First-principles data

- CoIr (R-3m), -1% equibiaxial strain in (0001): MACE-MPA-0 (machine-learned potential) atomic volume 12.8 Å^3/atom
- InAlSb2 (P3m1): PBEsol crystallographic density Dx 5.023 g/cc, mean distance to the closest neighbouring atom 2.710 Å, a-axis lattice constant 4.470 Å, c-axis lattice parameter 7.360 Å, average distance from the In site to its 4 nearest neighbors 2.792 Å
- ordered Sc0.5In0.5N (Pmn2_1), +0.8% uniaxial deformation along [001]: PBEsol atomic volume 14.8 Å^3/atom
- wurtzite aluminum antimonide, starting from the wurtzite structure: WC atomic volume 29.1 Å^3/atom [observed: AlSb (F-43m): volume 28.86 Å³/atom (diffraction)]